{"formula": "TcIr3", "sg": "P6_3/mmc", "xc": "r²SCAN", "volume [Å³ per atom]": 14}
{"formula": "In3SbTe2", "sg": "Immm", "xc": "r²SCAN+rVV10", "volume [Å³ per atom]": 29}
{"formula": "KCo2Se2", "sg": "I4/mmm", "xc": "r²SCAN", "volume [Å³ per atom]": 21}
{"formula": "ZrTi2Ge", "sg": "P4_2/n", "xc": "r²SCAN", "volume [Å³ per atom]": 19}
{"formula": "AgGa(SeO4)2", "sg": "R-3", "xc": "r²SCAN+rVV10", "volume [Å³ per atom]": 12}
{"formula": "CaAg2SnS4", "sg": "I-42m", "xc": "r²SCAN+rVV10", "volume [Å³ per atom]": 25}
{"formula": "CoNi", "sg": "P-6m2", "xc": "r²SCAN", "volume [Å³ per atom]": 11}
{"formula": "nevskite (BiSe)", "experiment": "BiSe (Fm-3m): volume = 26.87 Å³/atom (diffraction)", "xc": "r²SCAN+rVV10", "volume [Å³ per atom]": 30}
{"formula": "CsBaI3", "sg": "Pnma", "xc": "r²SCAN", "volume [Å³ per atom]": 51}
{"formula": "Zr2CuSi2", "sg": "C2/m", "xc": "r²SCAN", "volume [Å³ per atom]": 16}
{"formula": "ThMg2Si2", "sg": "P4/mmm", "xc": "r²SCAN", "volume [Å³ per atom]": 21}
{"formula": "NaPtAlO4", "sg": "Imma", "xc": "r²SCAN+rVV10", "volume [Å³ per atom]": 11}